Computed values

Formula	Space group	Case	Theory	Remark	Result	measured
scheelite-type YAsO4	No. 88	(001) surface plane, 8.4 Å slab	DFT-PBEsol	-	surface energy per unit area 0.84 J/m2	-
InGaAlP3	No. 44	P-site Ge (next to 2 Al and 2 In), 1 in every 15 substituted	MACE-MPA-0 (machine-learned potential)	-	substitutional energy 1.26 eV	-
ordered Zr0.25Ti0.75N	No. 166	(11-20) surface plane, 6.1 Å slab	DFT (r2SCAN)	-	DOS near EF (about ±0.2 eV) 0.482 states/eV per atom	-
NiIn2	I4/mcm	-	SevenNet-0 (machine-learned potential)	-	atomic volume 19.5 Å^3/atom	-
Bi2Te2Se	No. 166	isolated sheet, 1L	PBE0@PBE	-	CBM depth below vacuum 4.05 eV	-
wurtzite MgO	P63mc	neutral F interstitial, 36-atom cell	DFT-PBE	-	net spin magnetic moment per cell 0.927 Bohr magnetons; largest on-site spin moment 0.096 Bohr magnetons	-
ordered In0.75Ga0.25Se	No. 6	-	r2SCAN+D3(BJ)	-	electron effective mass 0.11 mₑ	-
ordered Sc0.5In0.5N	No. 12	neutral Sc vacancy, 32-atom simulation cell, with respect to the elemental phases	r2SCAN+rVV10	doubtful: it includes the strain energy of another functional's geometry	E_form 9.74 eV	-
MnCoNi2	No. 47	-	SevenNet-0 (machine-learned potential)	not the ground state	atomic volume 11.1 Å^3/atom	-
TiMoCo6	No. 187	neutral Co vacancy (site 1 of 2), 24-atom simulation cell, with respect to the elemental phases	DFT-PBE	-	E_form 1.89 eV	-
RbGeCl3	No. 11	-	DFT-PBEsol	-	enthalpy of formation -1.37 eV atom⁻¹	-
PbSnO2	No. 99	isolated sheet, number of layers: 3	DFT (LDA)	doubtful	CBM depth below vacuum 5.51 eV	-
ordered TiGe0.5Si1.5	No. 13	Ti-site Nb (14-fold site), x_Nb = 25%	DFT (r2SCAN)	-	DOS near EF (about ±0.4 eV) 0.274 states/eV per atom	-
ordered Si0.875Ge0.125	No. 215	-	GFN1-xTB (tight binding)	-	K0 82 GPa	-
IrCuAl4	No. 97	-	DFT-PBEsol	-	a 6.030 angstrom; unit-cell parameter c 4.948 angstrom; mass per unit volume 6.713 g/cm3; mean distance to the closest neighbouring atom 2.544 angstrom; mean Ir–neighbor distance (10 nearest neighbors) 2.558 angstrom	-
B1 ZrC	-	-	MACE-MPA-0 (machine-learned potential)	-	atomic volume 13.2 Å^3/atom	volume 12.98 Å³/atom (298 K, diffraction)
ordered TaSe0.5S1.5	No. 156	-	PBE+D3(BJ)	-	mass per unit volume 7.762 g/cm3; mean distance to the closest neighbouring atom 2.488 angstrom; a 3.357 angstrom; unit-cell parameter c 11.77 angstrom; mean Se–neighbor distance (3 nearest neighbors) 2.589 angstrom; mean S–neighbor distance (3 nearest neighbors) 2.468 angstrom	-
Na2LiS3	No. 38	-	PET-OMat-S (machine-learned potential)	-	enthalpy of formation -0.83 eV atom⁻¹	-
ordered Hf0.25Zr0.5Ti0.25O2	No. 121	-	PW91	doubtful: it includes the strain energy of another functional's geometry	enthalpy of mixing ΔH_mix from the I-42m end members Zr3TiO8 and Hf3TiO8 0.333 meV/atom	-
Mo2N	No. 166	(10-11) surface plane, 4.9 Å slab	DFT-PBEsol	-	DOS near EF (about ±0.2 eV) 0.666 states/eV per atom	-
TaMoSe3Te	No. 156	-	PBE+D3(BJ)	doubtful	DOS near EF (about ±0.4 eV) 0.463 states/eV per atom	-
MoSiC2	No. 186	Si-site Al, 1 in every 8 substituted	DFT-PBEsol	-	DOS near EF (about ±0.4 eV) 0.444 states/eV per atom	-
LiSbO2	No. 99	isolated sheet, 1L	r2SCAN+rVV10	doubtful	valence band maximum below the vacuum level 4.89 eV	-
CoNiCuSn	No. 11	(010) surface plane, 4.3 Å slab	DFT-PBE	-	theoretical electronic band gap 0.00 eV	-